{"compound": "rhombohedral ZnAl3SiAs5", "space_group": "R3m", "method": "r2SCAN meta-GGA", "shear modulus [GPa]": 39, "Young's modulus [GPa]": 98}
{"compound": "orthorhombic InS (indium monosulfide)", "space_group": "Pbca", "measured": "InS (Pnnm): density = 5.18 g/cm³", "method": "r2SCAN meta-GGA", "density [g/cm³]": 4.69, "energy above competing phases [meV/atom]": 8, "cohesive energy [eV/atom]": 3.37}
{"compound": "ZnBe2Se3", "space_group": "P3m1", "method": "DD-r²SCANH with spin-orbit coupling", "excess of the least direct gap over the band gap by DD-r2SCANH [eV]": 0.60}
{"compound": "orthorhombic BaTiO3 (barium titanate)", "space_group": "Cmc2_1", "measured": "BaTiO3 (P4mm): formation enthalpy = -1660 kJ/mol, or -3.441 eV/atom (298 K, Barin's thermochemical tables)", "method": "r2SCAN meta-GGA", "energy of formation [eV/atom]": -3.40}
{"compound": "monoclinic CsK2Fe8Te8", "space_group": "Cm", "method": "r2SCAN meta-GGA", "largest atomic moment [μB]": 3.14, "magnetisation [T]": 0.00, "size of the spin polarisation at Fermi level [%]": 0.00, "lead of parallel spins over the best other order [meV per magnetic atom]": -103}
{"compound": "monoclinic Hg2Ge2AsP3", "space_group": "C2", "method": "r2SCAN meta-GGA", "net moment [μB/atom]": 0.00}
{"compound": "orthorhombic TlCu2NbS4", "space_group": "Ama2", "method": "HSE06 hybrid DFT", "volume [Å³/atom]": 25.2}
{"compound": "Ac2CTe", "space_group": "R-3m", "method": "r2SCAN meta-GGA", "energy of formation [eV/atom]": -0.87}
{"compound": "orthorhombic ReOs2GaGe4", "space_group": "Pnn2", "system": "temperature: 300", "method": "Boltzmann equation in PET-MAD, on a structure that the potential relaxed and DFT didn't", "share of the lattice thermal conductivity that is tunnelling between modes at 300 K by the Boltzmann equation in a learned potential [%]": 30.84, "share of the heat-carrying phonons' scattering that is by four-phonon collisions at 300 K by the Boltzmann equation in a learned potential [%]": 12.7, "free path beyond which half of the heat is carried at 300 K by the Boltzmann equation in a learned potential [nm]": 10.7, "lattice thermal conductivity along a at 300 K by the Boltzmann equation in a learned potential [W/(m K)]": 1.78, "lattice thermal conductivity along b at 300 K by the Boltzmann equation in a learned potential [W/(m K)]": 1.57, "lattice thermal conductivity along c at 300 K by the Boltzmann equation in a learned potential [W/(m K)]": 1.24}
{"compound": "monoclinic Ge4SiS6(1 0 -1) slab", "space_group": "Cc", "method": "r²SCAN+rVV10", "remark": "may be polar", "surface energy [J/m2]": 0.26}
{"compound": "chalcopyrite silver aluminum selenide", "measured": "volume = 23.83 Å³/atom (diffraction)", "method": "r²SCAN+rVV10", "volume [Å³/atom]": 24.3}
{"compound": "orthorhombic V4CrRu", "space_group": "Cmmm", "method": "r²SCAN, from the Fermi surface", "mean plasma frequency [eV]": 5.36}
{"compound": "orthorhombic ZnInOF3", "space_group": "Amm2", "method": "HSE06 hybrid DFT", "theoretical band gap [eV]": 3.89}
{"compound": "tetragonal NaCu2AsSe4", "space_group": "I-42m", "system": "temperature: 600, bands: hse06, carriers: holes, doping: 19", "method": "AMSET without the carriers' screening of phonons (r²SCAN's bands fitted to HSE06's, with spin-orbit coupling)", "mobility of holes at 600 K by AMSET [cm²/(V s)]": 17, "mobility of holes at 600 K by AMSET along the second-best axis [cm²/(V s)]": 16, "share of polar phonons in the pure crystal's scattering of holes at 600 K [%]": 91, "rate at which polar phonons scatter holes in the pure crystal at 600 K [per ps]": 104.8, "mobility with 10¹⁹ holes per cm³ at 600 K by AMSET [cm²/(V s)]": 15, "conductivity with 10¹⁹ holes per cm³ at 600 K by AMSET [S/cm]": 24}
{"compound": "orthorhombic BaAg8", "space_group": "Cmcm", "method": "r2SCAN meta-GGA", "shear modulus [GPa]": 19, "Young's modulus [GPa]": 51}
{"compound": "YTe2", "space_group": "P4/nmm", "method": "r2SCAN meta-GGA", "density [g/cm³]": 6.49, "energy above competing phases [meV/atom]": 71, "cohesive energy [eV/atom]": 4.23, "states at Fermi level [per eV per atom]": 0.16}
{"compound": "zircon-type lutetium orthovanadate", "measured": "band gap = 3.79 eV (normal-incidence reflectance maximum)", "method": "HSE06 hybrid DFT", "theoretical band gap [eV]": 4.48}
{"compound": "CdInPS", "space_group": "R3m", "method": "HSE06 hybrid DFT", "volume [Å³/atom]": 25.6}
{"compound": "Al2SiO5", "space_group": "I41/amd", "system": "temperature: 600", "method": "r2SCAN meta-GGA", "lattice thermal conductivity along c at 600 K by the Boltzmann equation in r2SCAN [W/(m K)]": 4.70}
{"compound": "orthorhombic Y2Cu2Ge3", "space_group": "Cmcm", "method": "r2SCAN meta-GGA", "energy of formation [eV/atom]": -0.68}
{"compound": "rutile (titanium dioxide)", "method": "r²SCAN with the gap of HSE06, with independent particles", "film's extinction coefficient k at 532 nm": 0.00, "film's refractive index n at 532 nm": 2.58}
{"compound": "cubic ZrRhAs", "space_group": "F-43m", "system": "carriers: holes", "method": "a thermal average over PBEsol's bands (fitted to HSE06's, with spin-orbit coupling)", "holes' conductivity mass on HSE06's bands [mₑ]": 0.508}
{"compound": "CaTiO3", "space_group": "R3c", "method": "r2SCAN meta-GGA", "net moment [μB/atom]": 0.00}
{"compound": "Th3P4-type hafnium(IV) nitride", "system": "temperature: 300, carriers: electrons, doping: 19", "method": "AMSET in r²SCAN", "mobility of electrons at 300 K by AMSET [cm²/(V s)]": 304, "Seebeck coefficient with 10¹⁹ electrons per cm³ at 300 K by AMSET [μV/K]": -191, "peak power factor with electrons at 300 K by AMSET [μW/(cm K²)]": 17.0}
{"compound": "tetragonal YW4C4", "space_group": "I4/m", "method": "r2SCAN meta-GGA", "net moment [μB/atom]": 0.00}
{"compound": "orthorhombic BeGeN2", "space_group": "Pmc2_1", "method": "Boltzmann equation in r²SCAN+rVV10", "share of the lattice thermal conductivity that is tunnelling between modes at 300 K by the Boltzmann equation in r2SCAN [%]": 0.00, "ratio of the best direction's lattice thermal conductivity to the worst's at 300 K by the Boltzmann equation in r2SCAN": 1.93, "lattice thermal conductivity in its worst direction at 300 K by the Boltzmann equation in r2SCAN [W/(m K)]": 69.71, "mean width of the phonons, as a share of their frequency, at 300 K by the Boltzmann equation in r2SCAN [%]": 0.20, "mean lattice thermal conductivity in r2SCAN with dispersion forces at 300 K [W/(m K)]": 92.3}
{"compound": "tetragonal Ta5As4", "space_group": "I4/m", "measured": "volume = 18.29 Å³/atom (diffraction)", "method": "r2SCAN meta-GGA", "volume [Å³/atom]": 18.5}
{"compound": "monoclinic Cu2NiSnO4", "space_group": "P2/m", "method": "r²SCAN+U", "volume [Å³/atom]": 12.2}
{"compound": "rhombohedral LaSn6Ru3IrTe6", "space_group": "R-3", "method": "r2SCAN meta-GGA", "density [g/cm³]": 8.38, "energy above competing phases [meV/atom]": 44, "cohesive energy [eV/atom]": 4.21}
{"compound": "monoclinic Mg4SiS6", "space_group": "Cc", "method": "r2SCAN meta-GGA", "net moment [μB/atom]": 0.00}
{"compound": "orthorhombic Al4Si3O12", "space_group": "Pmma", "method": "HSE06 hybrid DFT", "theoretical least direct gap [eV]": 6.16, "density [g/cm³]": 3.58, "energy above competing phases [meV/atom]": 144}
{"compound": "K2GdScS4", "space_group": "P2/m", "method": "r2SCAN meta-GGA", "volume [Å³/atom]": 24.8}